crystal, space group, case, experiment, method, calculated VBM–CBM gap [eV]
MgZnC, F-43m, 1 + 1 superlattice, -, DFT-HSE06, 1.56
wolframite-type magnesium molybdate, -, -, "MgMoO4 (C2/m): band gap 4.97 eV (single crystal, optical absorption edge)", DFT-HSE06, 3.92
F6 Fe1 Na2 Zn1, C2/m, "(1,1) superlattice", -, DFT-r2SCAN, 0.96
ordered Mg0.5Zn1.5CoSn0.5Si0.5, P3m1, "(1,1) superlattice", -, TM, 0.00
Nb6InSn, Pm-3, 1 + 1 superlattice, -, DFT-PBEsol, 0.00
rock-salt mercury sulfide, -, -, HgS (P3221): band gap 2.0 eV, AM05, 0.00
Bi1 Co1 Ga2 La1, P4/mmm, -, -, PBEsol+DMFT, 0.00
C1 S1 Y2, R3m, -, -, WC, 0.31
Ce1 S4 Zr1, P4/mmm, "(1,1) superlattice", -, DFT-HSE06, 0.79
hcp ruthenium, P63/mmc, -, "band gap 0 eV (a metal, no gap)", DFT (LDA), 0.00
Fe2 In1, P-3m1, -, -, DFT-HSE06, 0.00
Pb1 Pt10 Sn1, Pmmm, "(1,1) superlattice", -, optB86b-vdW, 0.00
Ti3Ag3Pt2, R-3m, 1 + 1 superlattice, -, DFT-HSE06, 0.00
Nb2 Pd3 Pt3, Pmmn, "(2,2) superlattice", -, DFT-HSE06, 0.00
Ag2 Au1 Cd1 Sc4, R-3m, -, -, DFT-HSE06, 0.00
LaPrS2Cl2, P4mm, 1 + 1 superlattice, -, WC, 0.00